First-principles data

BiSbO$_{5}$ in #19 / DFT-r2SCAN / aa component of the lattice thermal conductivity tensor at 300 K (BTE with r2SCAN force constants): 2.59 W m⁻¹ K⁻¹ / lattice thermal conductivity along the b axis at 300 K (BTE, r2SCAN): 2.21 W m⁻¹ K⁻¹ / phonon thermal conductivity along the c axis at 300 K from r2SCAN Boltzmann transport calculations: 2.10 W m⁻¹ K⁻¹ / cutoff MFP giving half of the total lattice thermal conductivity at 300 K by the BTE with the r2SCAN meta-GGA: 26.8 nm / average lattice thermal conductivity κ$_{L}$ at 300 K without isotope scattering (Boltzmann transport equation, r2SCAN): 2.31 W m⁻¹ K⁻¹ / four-phonon (4ph) share of scattering among the phonons responsible for heat transport at 300 K from the Peierls–Boltzmann equation in r2SCAN: 22.1 %
karrooite (MgTi2O5) in Cmcm / DFT-r2SCAN / E$_{f}$: -3.3 eV atom⁻¹; vs expt.: formation enthalpy -2509 kJ/mol (298 K, NIST-JANAF thermochemical tables)
Mg3WO6 in R-3, element: O / harmonic phonons in HSE06 (as a correction to r2SCAN's) / lowest HSE06 optical phonon frequency at Γ (negative if imaginary): 95 1/cm / ω$_{max}$(Γ) (HSE06, no LO-TO splitting): 878 1/cm / wavenumber of the softest cell-doubling phonon with the HSE06 hybrid functional (negative when imaginary): 64 1/cm / wavenumber of the largest imaginary mode at the HSE06 level (written as negative, 0 if absent): 0 1/cm / highest phonon wavenumber from the HSE06 hybrid functional: 882 1/cm / HSE06 mean phonon frequency ⟨ω⟩: 385 1/cm
NaCd$_{2}$ in #191, (10$\bar{1}$1) surface / DFT-PBEsol / work function φ: 3.3 eV